First-principles data

Crystal; Symmetry; System; Theory; Result; experimental value
YLuRu6C4; P6/mmm; -; r²SCAN; "lattice constant a 5.448 Å; lattice constant c 5.811 Å; density 10.21 g/cm³; mean distance to the nearest neighbour 2.265 Å; shortest distance from Ru to its first shell of neighbours 2.133 Å; longest distance from Ru to its first shell of neighbours 2.149 Å"; -
AgCd2GaO4; P2/m; -; PBEsol; "lattice constant a 5.636 Å; lattice constant b 3.084 Å; lattice constant c 5.693 Å; density 7.871 g/cm³; mean distance to the nearest neighbour 2.145 Å; β of the conventional cell 96.05 °"; -
Pb2Cd2SnTe5; R3m; -; r²SCAN; "lattice constant a 4.468 Å; lattice constant c 54.70 Å; density 7.351 g/cm³; mean distance to the nearest neighbour 3.141 Å"; -
GaB5N3P3; P3m1; -; r2SCAN+D3(BJ); "lattice constant a 2.778 Å; lattice constant c 17.49 Å; density 3.675 g/cm³; mean distance to the nearest neighbour 1.738 Å; shortest distance from B to its first shell of neighbours 1.550 Å; longest distance from B to its first shell of neighbours 1.899 Å"; -
InFeO3; P6_3/mmc; -3% (0001) biaxial strain; PBEsol; "lattice constant a 3.207 Å; lattice constant c 12.13 Å; density 6.722 g/cm³; mean distance to the nearest neighbour 1.942 Å; shortest distance from O to its first shell of neighbours 1.852 Å; longest distance from O to its first shell of neighbours 1.926 Å"; unstrained InFeO3 (P63/mmc): a = 3.327, c = 12.175 Å (296 K, diffraction)
Li13Sn5; P-3m1; under uniaxial strain of -1.6% in the [1-100] direction; r²SCAN; "lattice constant a 4.636 Å; lattice constant c 17.03 Å; density 3.545 g/cm³; mean distance to the nearest neighbour 2.793 Å; shortest distance from Li to its first shell of neighbours 2.762 Å; longest distance from Li to its first shell of neighbours 3.402 Å"; "unstrained Li13Sn5 (P-3m1): density = 3.46 g/cm³; unstrained Li13Sn5 (trigonal, P-3m1): a = 4.7, c = 17.12 Å"
ε-InSe; -; -; PBE+D3(BJ); "lattice constant a 4.038 Å; lattice constant c 16.61 Å; density 5.487 g/cm³; mean distance to the nearest neighbour 2.662 Å"; "a = 4.005, c = 16.64 Å (X-ray diffraction); InSe (phase not stated): density = 5.55 g/cm³"
Ta2NbCN2; Cm; -; PBE; "lattice constant a 10.51 Å; lattice constant b 5.875 Å; lattice constant c 5.298 Å; density 11.63 g/cm³; mean distance to the nearest neighbour 2.096 Å; β of the conventional cell 120.2 °"; -
CdZnGe4O10; Amm2; -; r²SCAN; "lattice constant a 10.25 Å; lattice constant b 3.356 Å; lattice constant c 10.53 Å; density 5.765 g/cm³; mean distance to the nearest neighbour 1.855 Å"; -
Cu8O3S; P-42m; under uniaxial strain of -2% in the [110] direction; PBEsol; "lattice constant a 4.337 Å; lattice constant c 8.945 Å; density 5.813 g/cm³; mean distance to the nearest neighbour 1.857 Å; shortest distance from Cu to its first shell of neighbours 1.828 Å; longest distance from Cu to its first shell of neighbours 1.843 Å"; -
BaFe2HfO6; R3; -; PBEsol; "lattice constant a 5.416 Å; lattice constant c 14.26 Å; density 7.200 g/cm³; mean distance to the nearest neighbour 2.021 Å; shortest distance from Ba to its first shell of neighbours 2.585 Å; longest distance from Ba to its first shell of neighbours 2.886 Å"; -
W3MoS6Se2; Imm2; -; PBE+D3(BJ); "lattice constant a 3.184 Å; lattice constant b 24.67 Å; lattice constant c 5.508 Å; density 7.657 g/cm³; mean distance to the nearest neighbour 2.426 Å"; -
LiCu2VO3; Pnnm; -; PBE+U; "lattice constant a 9.521 Å; lattice constant b 9.696 Å; lattice constant c 3.635 Å"; -
RbNbF3; Pm-3m; at 12 GPa; PBE; "lattice constant a 4.187 Å; density 5.326 g/cm³; mean distance to the nearest neighbour 2.267 Å; shortest distance from F to its first shell of neighbours 2.093 Å; longest distance from F to its first shell of neighbours 2.093 Å; change in volume -11.88 %"; -
SnGe7; Pmm2; -; PBE; "lattice constant a 4.147 Å; lattice constant b 13.64 Å; lattice constant c 7.184 Å; density 5.126 g/cm³; mean distance to the nearest neighbour 2.518 Å"; -
SnSiO4; Cmmm; at 2 gigapascals; PBE; "lattice constant a 6.307 Å; lattice constant b 6.478 Å; lattice constant c 2.970 Å; density 5.770 g/cm³; mean distance to the nearest neighbour 1.848 Å; shortest distance from Sn to its first shell of neighbours 2.030 Å"; -